## AlGa3PAs3 (No. 25), under biaxial strain of -3% in the (001) plane
HSE06 results
calculated energy band gap: 1.7 eV

## ZnLiSBr (No. 156)
LDA results
calculated energy band gap: 2.3 eV

## AlGa2InSb4 (No. 111), under biaxial strain of +2% in the (001) plane, other dimensions fixed
evGW@r2SCAN results
calculated energy band gap: 0.6 eV

## Sr4NBiO (No. 107)
r2SCAN-L results
calculated energy band gap: 0.6 eV

## cubic zinc peroxide
DSH results
remark: doubtful: the step to a band edge, which was taken from another method's bands, may not hold here
calculated energy band gap: 5.8 eV
experiment: ZnO2 (Pa-3): band gap = 4.6 eV (nanostructure, optical absorption)

## Cu2SrSiS4 (No. 121), under biaxial strain of +3.6% in the (001) plane
HISS results
calculated energy band gap: 2.8 eV
experiment: unstrained Cu2SrSiS4 (trigonal): band gap = 3.4 eV

## Zn2Hg2CdSe5 (No. 119), at the lattice parameters of MgHg2Zn2Se5
HSE03 results
calculated energy band gap: 0.8 eV

## Zn3MoN4 (I-42m)
HSE06 results
calculated energy band gap: 2.9 eV

## GaAl2N3 (Imm2)
DD-r2SCANH results
calculated energy band gap: 5.3 eV
experiment: GaAl2N3 (alloy, P63mc): band gap = 4.87 eV (film, optical transmittance and reflectance)

## Pd2CuSn4 (R-3m), +5.4% shear strain between [0001] and [1-100]
rMS-RPBEl results
calculated energy band gap: 0.0 eV

## RhTi3 (No. 225)
HSE12s results
remark: not the ground state
calculated energy band gap: 0.0 eV

## Rh2BaSi (No. 166)
HSE06 results
calculated energy band gap: 0.0 eV

## Al5P4Sb (No. 8), at the lattice parameters of Ga5P4Sb
LDA results
calculated energy band gap: 0.6 eV

## CuLuSe2 (No. 62), at the lattice parameters of ScCuSe2
HSE06 results
calculated energy band gap: 2.0 eV

## BeNa2GeSe3S (No. 1), under biaxial strain of -0.75% in the (001) plane
DD-RSH-CAM results
calculated energy band gap: 3.8 eV

## PbSrO2 (No. 59)
DD-r2SCANH results
calculated energy band gap: 2.8 eV